Computed values

revTPSS predicts that hexagonal AgKRbSb [P-6m2] (on the lattice of RbKNaSb) has a computed band gap of 0.00 eV.

mBEEF gives tetragonal GaZn3Au4Ba2 [P-4m2] (+4.5% biaxial strain in the (001) plane, other dimensions held) a computed band gap of 0.00 eV.

HSE06 predicts that Al4B3P3As4 [R3m] (+1.5% uniaxial strain along [0001], other dimensions held) has a computed band gap of 1.15 eV.

HSE06 gives tetragonal magnesium telluride [P42/mnm] a computed band gap of 3.28 eV. Experiment gives MgTe (F-43m) a band gap of 3.5 eV (quoted in the Experimental column of Table 1).